Simulation summary

With MS-PBEl, we obtain for Nb2RuPd3Si4 (P-4m2, tetragonal) (under 15 GPa) a volume of 14.2 Å³ per atom.
With DFT-r2SCAN, we obtain for Pd6CuAuIn2 (P-1) (-0.8% biaxial strain in the (001) plane) a volume of 15.6 Å³ per atom.
With DFT-PBEsol, we obtain for CoRu5Sn6 (C2/m, monoclinic) a volume of 18.9 Å³ per atom.
With DFT-PBEsol, we obtain for infinite-layer SrCuO2 (P4/mmm) (+1.5% uniaxial strain along [001]) a volume of 13.2 Å³ per atom.
Calculations on Cd5Hg2STe6 (Cm, monoclinic) (-1.2% (001) biaxial strain) with DFT-r2SCAN yield a volume of 33.4 Å³ per atom.
With DFT-PBEsol, we obtain for TaCo8 (I4/mmm, tetragonal) (spin-polarized, FM) a volume of 11.0 Å³ per atom.
With MACE-MPA-0 (machine-learned potential), we obtain for Cr2B3 (Cmcm) a volume of 7.8 Å³ per atom. Experiment gives it a volume of 8.10 Å³/atom (diffraction).
With DFT-PBEsol, we obtain for Ta9S8 (P1) a volume of 17.4 Å³ per atom.
Calculations on Co4NiAl5 (P4/mmm, tetragonal) with r2SCAN+rVV10 yield a volume of 11.3 Å³ per atom.
With DFT-r2SCAN, we obtain for AgAlSe2 (Fdd2, orthorhombic) a volume of 24.6 Å³ per atom. Experiment gives AgAlSe2 (I-42d) a volume of 23.83 Å³/atom (diffraction).
With MS2, we obtain for kotulskite (PdTe) a volume of 20.9 Å³ per atom. As measured, it has a volume of 21.17 Å³/atom (diffraction).
With PET-OMat-S (machine-learned potential), we obtain for Si3Ge6C (R3m, rhombohedral) (under uniaxial strain of +2% in the [0001] direction) a volume of 20.6 Å³ per atom.